First-principles data

We ran rVV10 on an isolated sheet of TaSn₂S₆ [C2/m] (1L) and found that its calculated band gap is 0.00 eV.
When the CsKPdH₂ (110) surface [I4mm] (12.0-Å-thick slab) is calculated with hybrid DFT (HSE06), the calculated band gap is 1.91 eV.
We ran hybrid DFT (HSE06) on the Sn₂SSe₂Te (110) surface [Imm2] (16.3-Å-thick slab) and found that its calculated band gap is 0.00 eV.
We ran HISS on lutetium vanadate [P2/c] and found that its calculated band gap is 4.00 eV. Experiment gives LuVO4 (I41/amd) a band gap of 3.8 eV (single crystal).
When an isolated sheet of Zr₃S₅Te [P31m] (1L) is calculated with rVV10, the calculated band gap is 0.84 eV.
When a thin film exposing the (0001) face of MoRu₂ (thickness ~13 Å, Ni replacing the outermost Ru atoms) is calculated with hybrid DFT (HSE06), the calculated band gap is 0.00 eV.
We ran HISS on the KSrRhH₆ (110) surface [F4̄3m] (5.4-Å-thick slab) and found that its calculated band gap is 4.98 eV.
We ran hybrid DFT (HSE06) on a thin film exposing the (0001) face of CoCu₄ (thickness ≈ 10 Å, indexed as {111} in the underlying cubic cell, Ag substituted for the outermost Cu) and found that its calculated band gap is 0.00 eV.
We ran hybrid DFT (HSE06) on the V₄MoIr₅ (110) surface [P4/mmm] (7.7-Å-thick slab) and found that its calculated band gap is 0.00 eV.
We ran hybrid DFT (HSE06) on Nb₆PtAl [Pm3̄] and found that its calculated band gap is 0.00 eV.
We ran DFT (PBEsol) on a thin film exposing the (110) face of Sc₃Pd₂Zn (with a thickness of about 9 Å) and found that its calculated band gap is 0.00 eV.
We ran N12-SX on a thin film exposing the (112̄0) face of KBaBi (thickness ~12 Å, Au replacing the outermost K atoms) and found that its calculated band gap is 0.00 eV.
We ran hybrid DFT (HSE06) on WNi₃ [I4/mmm] and found that its calculated band gap is 0.00 eV.
When the Ba₃Sr₃Ca (0001) surface [P6₃/m] (3.4-Å-thick slab) is calculated with DFT (PBEsol), the calculated band gap is 0.00 eV.
When the (100) surface of Ba2Cu2Cd2S5 [C2/m] (19.9 Å film) is calculated with DFT (r2SCAN), the calculated band gap is 1.45 eV. Experiment gives bulk Ba2Cu2Cd2S5 (C2/m) a band gap of 2.21 eV (UV-vis diffuse reflectance).
We ran hybrid DFT (HSE06) on CdHg₃S₂TeSe [Amm2] and found that its calculated band gap is 0.18 eV.
When CsCl-type CaCd is calculated with HISS, the calculated band gap is 0.00 eV.
We ran HSE03 on the ordered InCl₀.₆I₀.₄ (100) surface [C2/m] (12.7-Å-thick slab) and found that its calculated band gap is 2.36 eV.
When ZrSnO₄ [I4̄m2] is calculated with DFT (r2SCAN), the calculated band gap is 3.90 eV.
We ran optB88-vdW on the Tl₂ReCl₂Br₄ (001) surface [C2/m] (17.7-Å-thick slab) (remark: not the ground state) and found that its calculated band gap is 0.55 eV.
We ran hybrid DFT (HSE06) on a thin film exposing the (112̄0) face of iridium monoboride (thickness ~14 Å, Ru replacing the outermost Ir atoms) and found that its calculated band gap is 0.00 eV.
We ran hybrid DFT (HSE06) on the (110) surface of AuSnSb2 [I-42d] (9.0 Å film) (remark: doubtful: the gap is so narrow that the bands may be crossed or inverted) and found that its calculated band gap is 0.14 eV.
We ran DFT (r2SCAN) on the TiNb₂Mo₃ (110) surface [P4/mmm] (6.7-Å-thick slab) and found that its calculated band gap is 0.00 eV.
When the Fe₅Al₂ (0001) surface [R3̄m] (11.6-Å-thick slab) is calculated with HSEsol, the calculated band gap is 0.00 eV.
When the TiNb₂Mo₆ (010) surface [P1̄] (13.3-Å-thick slab) is calculated with PBEsol+DMFT, the calculated band gap is 0.00 eV.
We ran DFT (r2SCAN) on Cu₃Ru₃Nb₂ [P3̄m1] and found that its calculated band gap is 0.00 eV.
When the (11-20) surface of NaYSSe [R3m] (8.0 Å film) is calculated with hybrid DFT (HSE06), the calculated band gap is 3.19 eV.
When the InAl₂Sb₃ (100) surface [C2] (13.3-Å-thick slab) is calculated with hybrid DFT (HSE06), the calculated band gap is 1.30 eV.
We ran vdW-DF3-opt1 on Ti₄CoBi₂ [I4/mcm] and found that its calculated band gap is 0.00 eV.
When the Zr₃VIn₂C₂ (112̄0) surface [P3m1] (8.1-Å-thick slab) is calculated with DFT (r2SCAN), the calculated band gap is 0.00 eV.
When the TiTaFeCo (110) surface [F4̄3m] (6.3-Å-thick slab) is calculated with DFT (PBEsol), the calculated band gap is 0.00 eV.
When a sheet of HfZrSSe3 [Cm] (2 layers) is calculated with HSE06+D3, the calculated band gap is 1.28 eV.